Cu2Ge2LaN2Sr (#99), (111) slab / r2SCAN / Ead (intact NH3, r2SCAN) -0.77 eV
Hf11N24WY12 (#164) / r2SCAN / volumetric mass density 9.61 g/cm3 / cohesive energy 6.94 eV atom⁻¹ / density of states at the Fermi level 0.23 per eV per atom
As6Co14CsFe6 (#164) / r2SCAN / highest magnetic moment on any atom 2.84 μB / μ_0M_s 1.23 T / magnitude of the spin polarisation of the Fermi-level density of states 32 % / energy advantage of parallel spin alignment over the best alternative arrangement 41 meV per magnetic atom
CoGa16Ir14 (#225) / r2SCAN / magnetic moment per atom 0.00 μ_B/atom
F2Na (#58) / HSE06 / volume per atom 14.0 Å³/atom
BaFMgO4P (#14) / r2SCAN / bulk modulus K 57 GPa
BiAlWO6 (Pna21) / r2SCAN / ion-clamped dielectric constant (r²SCAN) 5.44
Tb2MgNi9Zn3B3 (P6/mmm) / r2SCAN / volume per atom 12.4 Å³/atom
MgCd2BeS4 (Pmn21), (230) surface / r2SCAN / surface energy 0.49 J m-2
Mg2GeO4 (Fd-3m), interstitial Cl / r²SCAN, against HSE06's band edges / EA − EV 4.20 eV
CaSc2Pt3 (P4/mmm) / r2SCAN / volume per atom 18.8 Å³/atom
Heusler AlCo2Ta / r2SCAN / highest magnetic moment on any atom 1.18 μB / μ_0M_s 0.45 T / magnitude of the spin polarisation of the Fermi-level density of states 100 % / energy advantage of parallel spin alignment over the best alternative arrangement 133 meV per magnetic atom [experiment: ordered moment = 0.75 μB (for Co), saturation moment per atom = 0.375 μB (L2_1)]
BaLu2O4 (Cmcm), (130) surface / r2SCAN / VBM depth below vacuum 4.08 eV
CaZn(SO4)2 (P-4n2) / HSE06 / calculated band gap Eg 6.47 eV
Ba3In4O9 (R32) / r2SCAN / CB to CB+1 separation ΔE at the CBM k-point 2.72 eV / minimum VB1–VB2 splitting over states near the VBM 0.00 eV / mh* along the lightest direction 1.78 m_0 / largest principal effective mass of holes 11.7 m_0 / abs(Ev↑ − Ev↓) 0.00 eV / energy separation between the highest and second-highest valence bands at the VBM k-point 0.42 eV
AcO4V (#141), (100) slab / r2SCAN / surface energy 0.50 J m-2